First-principles data

CoNiSi2 (Pmn2_1, orthorhombic), (100) in-plane biaxial strain of +1% | PBE | atomic volume 12 A^3/atom
chalcopyrite CuInSe2 (I-42d), -1% uniaxial strain along [001] | MACE-MPA-0+D3(BJ) (machine-learned potential) | atomic volume 24 A^3/atom [measured: unstrained CuInSe2 (I-42d): volume 24.24 Å³/atom (diffraction)]
ordered Hf0.5Ti0.5S2 (P2/m, monoclinic), pressurized to 2 GPa | PBE+D3(BJ) | atomic volume 19 A^3/atom
RuCo2NiSi8 (R3m, rhombohedral), (10-10) in-plane biaxial strain of +1% | PBE | atomic volume 14 A^3/atom
TiP2S6 (Fdd2) | PBEsol | atomic volume 26 A^3/atom [measured: volume 24.13 Å³/atom (diffraction)]
AlGaV2Se8 (C2, monoclinic), (001) in-plane biaxial strain of +0.75% | CHGNet 0.3.0 (machine-learned potential) | atomic volume 29 A^3/atom
Ti4CN3 (Pm-3m, cubic) | r2SCAN | atomic volume 10 A^3/atom
Hf2Zr5N7 (C2/m), C2/m order with 48% unlike pairs | PBE | atomic volume 12 A^3/atom
PbCd2SeTe2 (Imm2, orthorhombic), pressurized to 2 GPa | LDA | atomic volume 33 A^3/atom
TiN, (110) in-plane biaxial strain of +2% | GFN1-xTB (tight binding) | atomic volume 9 A^3/atom [measured: unstrained TiN (Fm-3m): volume 9.49 Å³/atom (diffraction)]
ordered InSe0.75S0.25 (P3m1, trigonal) | PBE+D3(BJ) | atomic volume 29 A^3/atom
FeCo2Pd (P4mm, tetragonal), (110) in-plane biaxial strain of +2.4% | PBE | atomic volume 13 A^3/atom